Simulation summary

| formula | symmetry | system | experiment | method | result |
|---|---|---|---|---|---|
| diamond-cubic Ge | - | - | Poisson's ratio = 0.278 (diamond cubic, 125 to 375 K), microindentation hardness = 7.644 GPa, longitudinal speed of sound = 5.41 km/s, transverse speed of sound = 3.1 km/s (293 K), Debye temperature = 360 K (3-layer polytype, calorimetric, fitted where Cm = half of 3R) | DFT-PBEsol | Poisson's ratio (Hill average) 0.213; Vickers hardness (empirical estimate) 7.259 GPa; longitudinal speed of sound in a polycrystal 4.995 km/s; transverse speed of sound in a polycrystal 3.015 km/s; elastic Debye temperature 349.9 K |
| AlBN2 | P-4m2 | - | - | GW (G0W0@PBE) | theoretical band gap 4.03 eV |
| wurtzite GaN | #186 | biaxially strained by -2% in the (0001) plane | unstrained GaN (wurtzite, P63mc): band gap = 3.42 eV | HSE06@PBE | theoretical band gap 3.30 eV |
| B3 OZn | - | +1.2% [110] uniaxial strain | unstrained OZn (wurtzite, P63mc): hole mass = 0.59 m_e (single value) | PBE+D3(BJ) | hole mass (harmonic mean over directions) 0.342 m_e; energy relative to the unstrained cell 0.527 meV/atom; uniaxial stress, positive in tension 1.258 GPa |
| Ge$_3$Si | #115 | +4.5% strain along the [001] axis, no transverse cell relaxation | - | GFN1-xTB (tight binding) | energy relative to the unstrained cell 15.23 meV/atom; uniaxial stress, positive in tension 4.441 GPa |
| TiHfC2 | P4/mmm | - | - | DFT-PBEsol | elastic Debye temperature 655.7 K |
| Si$_3$Sn | #115 | biaxially strained by +0.75% in the (001) plane | - | DFT-r2SCAN | energy relative to the unstrained cell 1.176 meV/atom; mean in-plane stress, positive in tension 1.058 GPa |
| As$_2$K$_4$Zn | #166 | biaxially strained by +2% in the (0001) plane | unstrained As2K4Zn (R-3m): a = 5.753, c = 26.866 Å (293 K, diffraction structure refinement) | DFT-PBEsol | lattice constant a 5.801 Å; lattice constant c 26.54 Å; density 2.394 g/cm³; mean distance to the nearest neighbour 2.906 Å; shortest distance from Zn to its first shell of neighbours 2.292 Å; longest distance from Zn to its first shell of neighbours 2.292 Å |